At the GGA-PBEsol level, SiGe2N4 in I-42d (-1.5% biaxial strain in the (001) plane, other dimensions held) shows a wavenumber of the lowest-lying optical phonon at the Brillouin zone centre (negative if imaginary) of 165.5 cm-1, an average electronic part of the relative permittivity of 5.255, a directionally averaged long-wavelength refractive index of 2.292 and a birefringence (n_e − n_o) of 0.009. At the GW (G₀W₀@PBEsol) level, Al3As2Sb in Cm, No. 8 shows a calculated energy band gap of 1.62 eV. At the PBE0@PBE level, monoclinic Na2CO3 ((001) biaxial strain, ε = +1.2%) shows a calculated E_g^dir of 6.458 eV. At the GGA-PBE level, Al2YLuO6 in Imm2, No. 44 shows a volume of 10.2 A^3/atom. According to DFT-LDA, a sheet of MoReTe4 has a DOS within ~0.2 eV of E_F of 0.353 states/eV per atom. According to GW (G₀W₀@PBE), Al2GaScN4 in P4mm, No. 99 has a calculated energy band gap of 1.96 eV. According to GGA-PBEsol, CuLu2S4 in I4/mmm, No. 139 has a volume of 18.8 A^3/atom. Experiment gives Gd2O3 (Ia-3) a highest zone-centre phonon of 569 cm⁻¹ (powder, Raman). At the GGA-PBEsol level, A-type Gd2O3 (remark: without LO-TO splitting) shows a highest-frequency Γ mode without LO–TO splitting of 473 cm-1. According to PBE+U, CoCu2F6 in P-3m1, No. 164 has a formation energy of -1.92 eV per atom. When unstrained ZnO (wurtzite, P63mc) is measured, the band gap is 3.37 eV. According to WC, rock salt ZnO in Fm-3m, No. 225 (uniaxial [110] strain of +2%) has a calculated E_g^dir of 2.067 eV. In experiments on unstrained MnTe (NiAs type, P63/mmc), the ordered moment is 5 μB (for Mn). At the SCAN level, hexagonal MnTe ((0001) biaxial strain, ε = +2.4%) shows a largest local spin magnetic moment μ_spin of 4.162 μB. According to AM05, Zn2SSe in P3m1, No. 156 (at p = 3 GPa) has a calculated energy band gap of 1.48 eV. According to GGA-PBEsol, VZrSr2S6 in P-3m1, No. 164 (at p = 4.5 GPa) has a DOS within ~0.2 eV of E_F of 0.322 states/eV per atom. At the GGA-PBE level, CSi2N4 in P21/m (remark: doubtful: it includes the strain energy of another functional's geometry) shows a formation energy of -0.37 eV per atom. At the SevenNet-0 (machine-learned potential) level, ZnCuO2 in P3m1, No. 156 (remark: without LO-TO splitting) shows a highest-frequency Γ mode without LO–TO splitting of 445 cm-1. At the GGA-PBEsol level, a sheet of CoPS3 shows an avg. NN distance r_NN of 2.154 Å, a thickness between the outermost atoms of 2.693 Å, a lattice parameter along the a axis of 5.741 Å and an average distance from the Co site to its 6 nearest neighbors of 2.266 Å. According to EAM (force field), NiPdPtFe in Pmmm, No. 47 ((010) biaxial strain, ε = -3%) has a volume of 12.6 A^3/atom. According to rVV10, TiSnPb2S6 in Fm-3m, No. 225 has a formation energy of -0.54 eV per atom. At the MACE-MPA-0 (machine-learned potential) level, Ga2InYO6 in R3, No. 146 shows a formation energy of -2.27 eV per atom. According to Stillinger-Weber (force field), CdHgZn2Se4 in P3m1 (+2% biaxial strain in the (0001) plane) has a volume of 25.8 A^3/atom. At the PBE+D3(BJ) level, BiSbSe2Br2 in P2_1/m, No. 11 shows a formation energy of -0.60 eV per atom. In experiments on ScYO3 (amorphous), the band gap is 6.0 eV (film). According to r2SCAN meta-GGA, ScYO3 in R-3c, No. 167 has a calculated energy band gap of 4.40 eV. Experimentally, Rh (Fm-3m) has a volume of 13.75 Å³/atom (diffraction). According to GFN1-xTB (tight binding), hcp Rh in P6_3/mmc, No. 194 has a volume of 14.4 A^3/atom. At the r2SCAN meta-GGA level, Al3Cu2Ag in Fmm2, No. 42 ((001) biaxial strain, ε = +1.6%) shows a DOS within ~0.2 eV of E_F of 0.279 states/eV per atom, a total energy per atom referenced to zero strain of 3.244 meV per atom and a mean in-plane stress σ_∥ (positive = tensile) of 2.339 GPa.